| Crystal | Symmetry | Case | lab value | Theory | Remark | Result |
|---|---|---|---|---|---|---|
| orthorhombic BaSrHfTiO6 | Pmm2, orthorhombic | - | - | DFT (PBEsol) | - | atomic volume 13.2 Å3/atom |
| monoclinic SnGe2SiO8 | C2/m, monoclinic | uniaxial strain ε = +1% along [001] | - | DFT (PBEsol) | - | a 8.752 Å; unit-cell parameter b 5.859 Å; lattice constant c 4.528 Å; calculated density 6.009 g/cc; mean nearest-neighbour (NN) spacing 1.847 Å; min. O–1NN distance 1.775 Å |
| delafossite ScCuO2 | R-3m, rhombohedral | +2.25% [11-20]/[1-100] shear strain | - | PBE+U | - | elastic strain energy 1.444 meV/atom; stress in shear 1.575 GPa |
| kalsilite (KAlSiO4) | P63 | - | - | HSE06@PBE | - | computed VBM–CBM gap 6.37 eV |
| monoclinic MgCd2HgTe4 | Pm, monoclinic | uniaxial strain ε = -2.25% along [010] | - | DFT (PBEsol) | - | hole eff. mass (directional harmonic avg.) 0.145 m_0; elastic strain energy 2.231 meV/atom; applied uniaxial stress (σ > 0 for tension) -0.900 GPa |
| Li4AgInSn2 | R-3m | +1.5% uniaxial strain along [11-20] | - | DFT (PBE) | - | mean transverse strain ε_trans -0.389 % |
| SnGe5Te6 | Pm | - | - | HSE06@PBE | - | computed VBM–CBM gap 0.43 eV |
| orthorhombic Nb3WO8 | Cmmm, orthorhombic | (010) plane strained biaxially by +2% | - | DFT (LDA) | - | near-Fermi-level density of states (DOS, window half-width ≈ 0.4 eV) 0.501 states/eV per atom |
| rock-salt SnTe | Fm-3m | -2% biaxial strain in the (001) plane | unstrained SnTe (Fm-3m): density = 6.45 g/cm³ (298 K) | DFT (PBEsol) | - | calculated density 6.842 g/cc; mean nearest-neighbour (NN) spacing 3.082 Å; min. Sn–1NN distance 3.082 Å; distance from tin to the furthest atom in its first coordination sphere 3.147 Å; perpendicular strain ε⊥ along the (001) normal 0.061 % |
| β-indium monoselenide | P6_3/mmc, hexagonal | - | band gap = 1.34 eV (single crystal, 17 K, optical absorption edge) | HSE06@PBE | - | computed lowest direct bandgap 0.995 eV |
| monoclinic HfNbN2 | C2/m, monoclinic | - | - | DFT (PBEsol) | - | average distance from the Nb site to its 6 nearest neighbors 2.246 Å |
| trigonal AlGa2SbAs2 | P3m1, trigonal | (10-10) plane strained biaxially by +3% | - | PET-MAD-S 1.6 (machine-learned potential) | - | atomic volume 25.9 Å3/atom |
| Heusler MnCo2Si | - | - | - | DFT (PBE) | - | bulk modulus 220 GPa |
| monoclinic Bi3Sb | Pm, monoclinic | - | - | DFT (LDA) | doubtful | shear modulus (VRH average) 15.26 GPa; modulus of elasticity (Hill average) 40.77 GPa; Poisson's ratio (Voigt–Reuss–Hill average) 0.336; speed of sound (longitudinal, polycrystalline) 2.566 km/s; transverse sound velocity vt of the polycrystalline aggregate 1.276 km/s; Debye temperature (elastic) 132.7 K |
| CaF2-type nickel disilicide | - | (110) plane strained biaxially by -0.8% | unstrained NiSi2 (Fm-3m): volume = 13.17 Å³/atom (diffraction) | PET-OMAD-S (machine-learned potential) | - | atomic volume 13.0 Å3/atom |
| tetragonal MoWO6 | P4mm, tetragonal | uniaxial ε_[100] = +3%, ε⊥ = 0 | - | DFT (PBEsol) | doubtful: the gap is so narrow that the bands may be crossed or inverted | computed VBM–CBM gap 0.09 eV |
| trigonal SrCd2As2 | P-3m1, trigonal | (0001) plane strained biaxially by +2.4% | - | DFT (PBEsol) | - | perpendicular strain ε⊥ along the (0001) normal -1.693 % |
| B2 ruthenium aluminide | - | - | bulk modulus = 208 GPa | PET-OMat-S (machine-learned potential) | - | bulk modulus 195 GPa |
| WVS4 | P-3m1 | - | - | PBE+D3(BJ) | - | near-Fermi-level density of states (DOS, window half-width ≈ 0.4 eV) 0.275 states/eV per atom; spin polarisation of the electronic states near the Fermi level -18.04 %; highest spin moment of any atom 0.627 μB |
| tetragonal MnFeNi6 | P4/mmm, tetragonal | - | - | MACE-MPA-0 (machine-learned potential) | - | bulk modulus 197 GPa |
| Au3Ag3Sn2 | Pm | +3% shear strain between [001] and [010] | - | DFT (PBEsol) | - | mean nearest-neighbour (NN) spacing 2.855 Å; min. Sn–1NN distance 2.902 Å; distance from tin to the furthest atom in its first coordination sphere 3.092 Å |
| CdZnIn4O8 | F-43m | +1.5% uniaxial strain along [001] | - | DFT (r2SCAN) | - | computed VBM–CBM gap 1.64 eV |
| orthorhombic AlB3N4 | Imm2, orthorhombic | - | - | rev-vdW-DF2 | - | computed VBM–CBM gap 2.42 eV |
| monoclinic ZrTiCl8 | P2, monoclinic | (001) plane strained biaxially by +1% | - | PBE+D3(BJ) | - | elastic strain energy 0.273 meV/atom; mean biaxial stress (tension positive) 0.353 GPa |
| In2STe2 | - | atomically thin sheet | - | DFT (PBE) | doubtful | vacuum work function 5.67 eV |
| bismuth chloride | - | atomically thin sheet, uniaxial strain of +1.6% in the sheet plane, transverse to the shortest primitive vector, no Poisson relaxation | - | DFT (PBE) | - | elastic strain energy -0.130 meV/atom; uniaxial stress as force per unit width (positive for tension) 0.189 N/m |
| monoclinic Si6C5Ge | Cm, monoclinic | (001) plane strained biaxially by +0.5% | - | DFT (PBE) | - | near-Fermi-level density of states (DOS, window half-width ≈ 0.4 eV) 0.099 states/eV per atom; elastic strain energy 0.688 meV/atom; mean biaxial stress (tension positive) 1.998 GPa |
| orthorhombic Gd3ReO7 | Cmcm, orthorhombic | - | - | PBE+U | - | total magnetic moment per atom 2.05 Bohr magnetons per atom |
| Ti2ZnSn | Pmmm | at 3 GPa | - | DFT (PBEsol) | - | a 2.902 Å; unit-cell parameter b 3.984 Å; lattice constant c 5.642 Å; calculated density 7.124 g/cc; mean nearest-neighbour (NN) spacing 2.735 Å; min. Ti–1NN distance 2.659 Å |
| ZrTiO4 | P21 | +1.5% uniaxial strain along [010] | - | PET-OMat-S (machine-learned potential) | - | elastic strain energy 1.629 meV/atom; applied uniaxial stress (σ > 0 for tension) 3.308 GPa |
| MnP-type FeP | Pnma | - | density = 6.07 g/cm³ (orthorhombic), a = 5.197, b = 3.099, c = 5.794 Å (orthorhombic MnP-type, 300 K, Pnma setting, diffraction, on the paper's own axes) | DFT (PBEsol) | - | calculated density 6.574 g/cc; mean nearest-neighbour (NN) spacing 2.207 Å; a 5.104 Å; unit-cell parameter b 3.007 Å; lattice constant c 5.716 Å; average distance from the P site to its 6 nearest neighbors 2.264 Å |
| orthorhombic PtNi3 | Pmmm, orthorhombic | uniaxial strain ε = +1.6% along [010] | - | DFT (PBEsol) | - | computed VBM–CBM gap 0.00 eV |